Simulation summary

Pb2OIF (Cmme); a Pourbaix diagram (r2SCAN, with tabulated energies of ions and oxides); peak dissolved plus gaseous atom fraction on an O- and H-free basis for 5 ≤ pH ≤ 9 and 0.6 ≤ E ≤ 1 V 100 %; volume of O-bearing solid decomposition products relative to the original material where it is least stable (pH 5 to 9, 0.6 to 1 V) 0.0; largest thermodynamic driving force for aqueous decomposition ΔG_pbx from 0.6 to 1 V at pH 5 to 9 0.12 eV/atom; log10(max. solubility in mol/kg) within the Pourbaix window of pH 5–9 and 0.6 to 1 V -2.2
GdAuSb (P63/mmc); r2SCAN; average volume per atom 25.0 Å³/atom
GdTiVN4 (Amm2); r2SCAN; average volume per atom 10.7 Å³/atom
NaMgBi (F-43m); r2SCAN; crystal density 4.79 g cm⁻³; formation energy with respect to competing phases 72 meV atom⁻¹; cohesive energy 2.15 eV/atom
Co7Ni (P-6m2); PBE; heat of formation -0.01 eV/atom
AgYTe2 (R-3m); HSE06; average volume per atom 29.3 Å³/atom
MnCo2 (P-3m1); r2SCAN; crystal density 8.22 g cm⁻³; formation energy with respect to competing phases -55 meV atom⁻¹; cohesive energy 4.37 eV/atom; DOS(EF) 0.18 per eV per atom
LiSrN3 (C2/m); PBE; heat of formation -0.36 eV/atom